CsAuCdSe2 (space group Cmme), -0.75% biaxial strain in the (001) plane; r²SCAN; static dielectric constant 9.9
Ba2AsCl (space group R-3m); rSCAN; volume 36.7 Å³/atom
Lu2Si2O7 (space group P21/c); SevenNet-0 (machine-learned potential); shear modulus (Hill average) 67.74 GPa; Young's modulus (Hill average) 175.0 GPa; Poisson's ratio (Hill average) 0.292; longitudinal speed of sound in a polycrystal 6.088 km/s; transverse speed of sound in a polycrystal 3.301 km/s; elastic Debye temperature 471.5 K; vs measured: Lu2Si2O7 (beta (type C), C2/m): Young's modulus = 198 GPa (ceramic, 300 K, nanoindentation)
Ga2SiSe (space group I-42d), +1% biaxial strain in the (100) plane, other dimensions held; r²SCAN; lowest optical phonon at the zone centre (negative if imaginary) 74.86 cm⁻¹; mean electronic relative permittivity 11.18; long-wavelength refractive index (mean over directions) 3.343
TiIr2 (space group Cmmm); MACE-MPA-0 (machine-learned potential); shear modulus (Hill average) 119.4 GPa; Young's modulus (Hill average) 313.1 GPa; Poisson's ratio (Hill average) 0.311; longitudinal speed of sound in a polycrystal 5.183 km/s; transverse speed of sound in a polycrystal 2.714 km/s; elastic Debye temperature 368.5 K
ordered SrPdMnSi1.5Ge0.5 (space group C2); optB86b-vdW (remark: doubtful: it includes the strain energy of another functional's geometry); energy of mixing from SrPdMnGe2 and SrPdMnSi2 in the I-4m2 structure 0.444 meV/atom
ordered Sc0.375In0.375Al0.25N (space group P2/m); r²SCAN+D3(BJ) (remark: doubtful); hole mass (harmonic mean over directions) 0.607 m_e
lead titanium oxide (PbTiO3) (space group Imma); PBEsol+U; static dielectric constant 79.9; vs measured: PbTiO3 (tetragonal perovskite, P4mm): static permittivity = 200 (298 K)
FeCu3 (space group P4/mmm); TM; volume 11.5 Å³/atom
TiMoSi2C4 (space group P3m1); PBEsol; density of states within about 0.2 eV of the Fermi level 0.278 states/eV per atom; shear modulus (Hill average) 81.49 GPa; Young's modulus (Hill average) 215.8 GPa; elastic constant C11 343.0 GPa; elastic constant C12 145.3 GPa; elastic constant C13 127.8 GPa
ordered In0.6Ga0.4N (space group Imm2); r²SCAN; volume 13.8 Å³/atom
ordered In0.5Al0.5P0.75Sb0.25 (space group R3m), -1% biaxial strain in the (11-20) plane; HSE06; computed band gap 1.18 eV